Computed values

With r2SCAN, we obtain for rhombohedral Au₂BiSb₃ (R3̄) a theoretical band gap of 0.0 eV. Calculations on orthorhombic ScInS₃ (Cmc2₁) with DD-RSH-CAM with spin-orbit coupling yield a theoretical band gap of 3.2 eV. Calculations on rhombohedral ThSc₂ (R3̄m) with r2SCAN yield a shear modulus of 37 GPa and a Young's modulus of 90 GPa. Calculations on the (100) surface of In3PS3 (Pmn21) with the study of adsorption in HSE06+D4 (starting from r²SCAN+rVV10's structures) yield an adsorption energy of CO by HSE06+D4 of -0.45 eV. With r2SCAN, we obtain for orthorhombic In₃AsS₂ (Pmma) a net magnetic moment of 0.0 μB per atom. Calculations on AgCd7Sn8Sb8As8 (P1) with r²SCAN+rVV10 yield a theoretical band gap of 0.0 eV. Calculations on a neutral O vacancy in Ni4Ta2O9 (P-3c1) with r2SCAN yield a change of the net moment by a vacancy of 0.00 μB. Calculations on orthorhombic SrPdCd₄ (Pmma) with r2SCAN yield a bulk modulus of 52 GPa. Calculations on orthorhombic Ti₃Si₄ (Cmcm) with PBEsol yield a formation energy of -0.7 eV per atom. With r2SCAN, we obtain for Co2Ir (P-3m1) a bulk modulus of 261 GPa. Calculations on tetragonal GaSe (I4/mcm) with r²SCAN+rVV10 yield a volume of 23 Å³ per atom. In experiments on GaSe (P63/mmc), the volume is 24.13 Å³/atom (diffraction). With DD-RSH-CAM with spin-orbit coupling, we obtain for InAsO3 (R3m) a theoretical excess of the least direct gap over the band gap by DD-RSH-CAM of 0.95 eV. Calculations on orthorhombic GdMnAl₄ (Pmma) with r2SCAN yield a volume of 18 Å³ per atom. With r2SCAN, we obtain for orthorhombic ZrCoZn (Imma) a shear modulus of 66 GPa and a Young's modulus of 167 GPa. Calculations on Cd on Al's site in Al2GeTe (I-42d) with the study of a defect (r²SCAN, against HSE06's band edges, with one trapped carrier's self-interaction removed) yield a defect's formation energy in mid-gap, under the growth that favours it of 0.65 eV. With r2SCAN, we obtain for PdAl (P213) a shear modulus of 74 GPa and a Young's modulus of 193 GPa.